triclinic ordered BaSn₀.₂₅Ge₀.₇₅O₃ in P1, -2% equibiaxial strain in (001) by PET-OMAD-S (machine-learned potential) => volume 16.8 Å³/atom
C14 TaCo2 in P63/mmc, -0.5% biaxial strain in the (0001) plane by PET-OMat-S (machine-learned potential) => energy relative to the unstrained cell 0.837 meV/atom, mean in-plane stress, positive in tension -2.146 GPa
monoclinic Rb₄TiVF₁₀ in C2/m by N12 => computed band gap 0.00 eV
As4Te3S3 in Cm, +2.4% biaxial strain in the (001) plane by rev-vdW-DF2 (remark: doubtful) => electron effective mass 0.22 m_e
trigonal ZrNb₂ReS₈ in P3m1 by HSE06+D3(BJ) => density of states within about 0.4 eV of the Fermi level 0.404 states/eV per atom
tetragonal ordered Sn₀.₇₅Si₀.₂₅O₂ in I-42m, in the unit cell of Zr₃SiO₈ by GGA-PBEsol => electron effective mass 0.17 m_e
tetragonal LaPdAs in I4₁md by GGA-PBEsol (remark: without LO-TO splitting) => highest zone-center phonon 241 cm-1
Hf7AlN2 in Fm-3m by BEEF-vdW => formation energy -0.73 eV/atom
tetragonal Ti₄N₃ in I4/mmm by r²SCAN => lattice constant a 4.215 Å, lattice constant c 8.513 Å, density 5.128 g/cm³, mean distance to the nearest neighbour 2.064 Å, shortest distance from N to its first shell of neighbours 2.004 Å, longest distance from N to its first shell of neighbours 2.128 Å
tetragonal Sc₅Ag₄Sn in P4/mmm by DFT-LDA => density of states within about 0.2 eV of the Fermi level 0.953 states/eV per atom
monoclinic In₄AlN₂As₃ in Cm by MACE-MPA-0 (machine-learned potential) (remark: doubtful) => formation energy -0.05 eV/atom
NbCu7 in Fm-3m by GGA-PBEsol => lowest optical phonon at the zone centre (negative if imaginary) 62.99 cm⁻¹
rhombohedral ZnInAsSe in R3m by HSE => onset of strong absorption (10 per μm) 2.723 eV, reflectance at 589 nm 25.08 %, refractive index at 589 nm 2.990, extinction coefficient at 589 nm 0.207, refractive index at 193 nm 1.894, extinction coefficient at 193 nm 2.280
chalcopyrite copper gallium sulfide by PET-MAD-S 1.6+D3(BJ) (machine-learned potential) => formation energy -0.78 eV/atom
monoclinic ordered Ba₀.₅Sr₀.₅Nb₂O₆ in P2/m, -2.4% equibiaxial strain in (100) by DSH => computed band gap 5.38 eV [lab value: unstrained Ba0.5Sr0.5Nb2O6 (alloy, P4bm): optical gap = 3.4 eV (indirect, with tail to 2.6 eV, photoelectrolysis quantum efficiency)]
monoclinic Ti₃Nb₂C₄ in C2/m by r²SCAN => computed band gap 0.00 eV
cubic ZrFe₂Ge in Fm-3m by GGA-PBEsol (remark: without LO-TO splitting) => highest zone-center phonon 261 cm-1
SrCuO2 in Cmcm, +2% uniaxial strain along [010] by HSE => volume 14.1 Å³/atom
trigonal Li₂MoF₆ (lithium hexafluoromolybdate(IV)) in P312, -1% equibiaxial strain in (0001) by r²SCAN => largest spin moment on one atom 1.705 μB, energy relative to the unstrained cell -14.79 meV/atom, mean in-plane stress, positive in tension -0.655 GPa
trigonal ordered Cd₀.₂₅Mg₀.₅Zn₀.₂₅S in P3m1 by AM05 => bulk modulus 59 GPa
LuSiNO2 in Imma by HSE => volume 9.3 Å³/atom
monoclinic C₂HgN₂Se₂ in C2/m, pressurized to 0.5 GPa by GLLB-SC => electron effective mass 0.72 m_e
orthorhombic Y₂Au₃Si in Pmm2, +0.5% equibiaxial strain in (100) by r²SCAN => longest distance from Au to its first shell of neighbours 3.571 Å, strain normal to the (100) plane -0.482 %
cubic Ni₃AgIn₄ in Im-3m by r2SCAN+rVV10 => density of states within about 0.2 eV of the Fermi level 0.362 states/eV per atom
monoclinic La₂Zr₂O₇ (lanthanum zirconate) in C2/m, -1.5% equibiaxial strain in (001) by r²SCAN => electron effective mass 0.54 m_e
tetragonal LaFeCN in P4/nmm, pressurized to 15 GPa by r²SCAN => volume 11.4 Å³/atom
A15 Ti₃Ir in Pm-3n, under uniaxial strain of +2% in the [001] direction by HSEsol => computed band gap 0.00 eV [lab value: unstrained Ti3Ir (Pm-3n): band gap = 0 eV (a metal, no gap)]
tetragonal UFe₂P₂ in P4/nmm, (001)-plane biaxial strain: +1.5%, cell clamped out of plane by MACE-MPA-0 (machine-learned potential) => lowest optical phonon at the zone centre (negative if imaginary) 56.64 cm⁻¹
Si3GeC2 in Cmc21 by SCAN+rVV10 => electron effective mass 0.30 m_e
hexagonal Mg₇Sn in P-6m2 by HSE (remark: doubtful: it includes the strain energy of another functional's geometry) => formation energy -0.05 eV/atom
tetragonal ordered Ta₀.₅Nb₀.₅Co₂Mo in P-4m2 by GGA-PBEsol => density of states within about 0.2 eV of the Fermi level 1.296 states/eV per atom
orthorhombic SrZrO₃ (SZO) in Pnma, +1% equibiaxial strain in (100) by r²SCAN => computed smallest direct gap 4.226 eV